DFT results

Crystal; Space group; System; experimental value; Method; Remark; Result
Mn3Ge; P63/mmc; -; ordered moment = 2.4 μB (D0_19, for Mn, 77 K, composition Mn3.4Ge); r2SCAN; -; "density of states within about 0.2 eV of the Fermi level 0.720 states/eV per atom; spin polarisation near the Fermi level -27.53 %; largest spin moment on one atom 3.570 μB"
rhombohedral Zr₄O; R3̄, No. 148; neutral vacancy on the zirconium sublattice (14-fold site), 30-atom cell, Zr-rich; -; TM; doubtful: it includes the strain energy of another functional's geometry; formation energy 3.3 eV
Zn₅Co₂La; -; (010)-oriented film, about 7 Å thick (on the ordered crystal's own axes), with Ga for the outermost Zn; -; HSE06; -; calculated band gap 0.0 eV
cubic Ba₄NaB₃N₆; Im3̄m, No. 229; neutral interstitial nitrogen, 28-atom cell; -; evGW@r2SCAN; -; calculated gap between filled and empty levels 2.606 eV
orthorhombic Al₂Ni₂Ru₃Ti₃(010) surface; Amm2, No. 38; 8.3 Å film; -; PBEsol; -; work function 4.6 eV
tetragonal BiZrY(100) surface; I4/mmm, No. 139; 8.5 Å film; -; HSE06; -; density of states within about 0.2 eV of the Fermi level 0.929 states/eV per atom
wolframite-type magnesium molybdate(001) surface; -; 9.8 Å film; -; HSE06; -; ionization potential 9.0 eV
CaTaNO2; I4/mcm; (100) surface, 8.1 Å film; bulk CaTaNO2 (orthorhombic perovskite, Pnma): band gap = 2.47 eV (powder, UV-vis diffuse reflectance); HSE06; -; calculated band gap 2.8 eV
Mg3CdSe4; P-43m; As substituting for Se, 1 in 16; -; PBEsol; -; substitution energy 2.9 eV
Pb5SnS4Se2; P-3m1; -; -; r2SCAN; -; formation energy -0.6 eV/atom
GeSb4S7; P21/m; -; -; HSE06; -; "calculated widest gap near the Fermi level 1.620 eV; calculated gap between filled and empty levels 1.620 eV"
orthorhombic NiRuMoW; Pmm2, No. 25; titanium substitutional on molybdenum, 1 in 8; -; PBEsol; -; substitution energy -0.7 eV
Ni5SiSe2; I4/mmm; -; -; r2SCAN+D3(BJ); -; formation energy -0.4 eV/atom
tetragonal Co₅Ta₄(100) surface; I4/mmm, No. 139; 16.0 Å film; -; r2SCAN; doubtful: it includes the strain energy of another functional's geometry; surface energy 3.2 J/m2
tetragonal Al₅Cu₂CoRu₂; P4mm, No. 99; neutral aluminum on the ruthenium site (next to 8 Al, 1 Co and 5 Ru), 40-atom cell, from the pure elements; -; PET-OMat-S (machine-learned potential); -; formation energy 0.5 eV
hexagonal Cu₂Pd₆Ge; P6̄2m, No. 189; neutral copper on the palladium site (13-fold site), 27-atom cell, from the pure elements; -; r2SCAN+D3(BJ); doubtful: it includes the strain energy of another functional's geometry; formation energy 0.3 eV